Calculated properties

HSE06 predicts that a 2D slab of In3GaSe3S (-1.5% in-plane biaxial strain) has a calculated VBM–CBM gap of 2.51 eV.
PET-OMat-S (machine-learned potential) gives AlB2-type HfB2 a volume of 10.0 Å3/atom. In the lab, it shows a volume of 9.90 Å³/atom (diffraction).
GW (G0W0@PBE) gives InAlN2 (space group P3m1) (+1% uniaxial strain along [0001]) a calculated VBM–CBM gap of 1.64 eV. When Al0.5In0.5N (alloy, wurtzite, P63mc) is measured, the optical gap is 2.56 eV (film, sputtered on sapphire, degenerate n-type 10^20-10^21 cm-3, Burstein-Moss shifted).
HSE06 gives SnSSe (space group Cc) a calculated VBM–CBM gap of 2.52 eV. In the lab, SnSSe (alloy, P-3m1) shows a band gap of 1.59 eV (nanostructure, diffuse reflectance).
LDA gives SnCdSeTe (space group P4/mmm, tetragonal) a frequency of the lowest Γ-point optical mode (negative values denote imaginary frequencies) of -37.27 1/cm.
PBEsol gives Ge3SnZr2O9 (space group Cmmm, orthorhombic) (pressure: 12 GPa) a conduction-band effective mass of 0.36 m0.
PBE predicts that chernovite-(Y) (YAsO4) has a unit-cell parameter a of 7.150 Å, a c-axis lattice parameter of 6.360 Å, a ρ of 4.654 g/cm^3 and an average nearest-neighbor distance of 1.820 Å. Measurements on YAsO4 (I41/amd) find a = 7.044, c = 6.248 Å (zircon) and a density of 4.87 g/cm³ (chernovite).
PBE gives FeVO4 (space group Cmmm) a net magnetization of 0.26 μB per atom.
vdW-DF2 predicts that SbNbTe4 (space group P-6m2, hexagonal) (+1.2% uniaxial deformation along [1-100]) has a DOS near EF (about ±0.2 eV) of 0.904 states/eV per atom.
MACE-MPA-0+D3(BJ) (machine-learned potential) predicts that Sr3CaNb2O9 (space group P-3m1) has a frequency of the lowest Γ-point optical mode (negative values denote imaginary frequencies) of -168.5 1/cm.
vdW-DF predicts that Pb2CGe (space group P3m1, trigonal) has a ΔHf of 0.92 eV atom⁻¹.
SCAN gives In3GaS6 (space group R3) a hole effective mass mh* harmonically averaged over directions of 0.702 m0.
PBEsol gives Ag3VO4 (space group P-1, triclinic) (+1% (001) biaxial strain) (remark: doubtful: it relaxed to a cell whose proportions differ from the given one's by over 8%) a hole effective mass mh* harmonically averaged over directions of 1.101 m0, a strain-induced change in total energy of 0.282 meV/atom and a direction-averaged in-plane stress σip (positive for tension) of 0.533 GPa.
PBE0@PBE predicts that a 2D slab of InGaSSe (-1% in-plane biaxial strain) has a conduction band minimum below the vacuum level of 3.53 eV.
PET-MAD-S 1.6 (machine-learned potential) predicts that YPd2Sb2 (space group P4/nmm, tetragonal) has a ΔHf of -0.77 eV atom⁻¹.
PBEsol gives ordered AlAs0.5Sb0.5 (space group Pmn2_1, orthorhombic) a bulk modulus B of 62 GPa.
PBEsol gives In2VPO8 (space group Amm2, orthorhombic) (+3.6% biaxial strain parallel to (001), zero out-of-plane strain) a strain-induced change in total energy of 21.77 meV/atom and a direction-averaged in-plane stress σip (positive for tension) of 7.263 GPa.
r²SCAN predicts that Ba2LaSbO6 (space group R-3, rhombohedral) has a calculated VBM–CBM gap of 4.91 eV.
r²SCAN gives Heusler Co2MnSi (remark: without LO-TO splitting) a top zone-centre optical mode of 328 1/cm.
PBEsol predicts that RbAg2I3 (space group Cmcm) has a hole effective mass mh* harmonically averaged over directions of 0.652 m0, a GH of 5.95 GPa, an isotropic Young's modulus in the Voigt–Reuss–Hill (VRH) scheme of 15.45 GPa, a Hill-averaged Poisson ratio of 0.299 and a longitudinal wave velocity of the polycrystalline aggregate of 2.020 km/s.
PBEsol gives MnAu2 (space group I4/mmm, tetragonal) (+2.4% (001) biaxial strain) a volume of 16.4 Å3/atom.
rev-vdW-DF2 gives Sr2Pb2O3S (space group Fmm2, orthorhombic) (+0.8% (001) biaxial strain) a maximum distance from S to its first-shell neighbors of 2.876 Å and a strain along the (001) plane normal of -1.118 %.
SevenNet-0 (machine-learned potential) gives ZrNb7 (space group P2/m, monoclinic) (-1.5% (100) biaxial strain) a volume of 18.6 Å3/atom.
PBE0 predicts that HfTiI8 (space group P2) has a calculated Eg (direct) of 2.700 eV.
PBEsol predicts that FeCd13 (space group C2/m, monoclinic) (-3% uniaxial deformation along [010]) has a maximum distance from Cd to its first-shell neighbors of 3.630 Å and a mean transverse normal strain of 1.314 %.
LDA gives In5SbSe2Te7 (space group P3m1, trigonal) a volume of 28.5 Å3/atom.
MACE-MPA-0 (machine-learned potential) predicts that TlScZr2O6 (space group Amm2, orthorhombic) has a ΔHf of -2.88 eV atom⁻¹.
HSE06@PBE gives ZnAl2O4 spinel (space group Fd-3m, cubic) (+1.5% uniaxial deformation along [111]) a calculated VBM–CBM gap of 5.78 eV.
GLLB-SC gives Mo4S7Se (space group P3m1) (-4.5% biaxial strain in the (0001) plane) a calculated Eg (direct) of 1.807 eV.
rev-vdW-DF2 gives Ge2SbGaTe5 (space group P3m1) (+1.2% uniaxial strain along [0001]) a volume of 28.6 Å3/atom.
PBEsol predicts that In2Sb2PAs3 (space group Pmm2, orthorhombic) has a volume of 23.0 Å3/atom.
PBE predicts that BaCaRu2O6 (space group P4/mmm) (on the lattice of BaCaZr2O6) has an average nearest-neighbor distance of 2.240 Å and a Ru-site bond length averaged over the 6 nearest neighbours of 2.094 Å.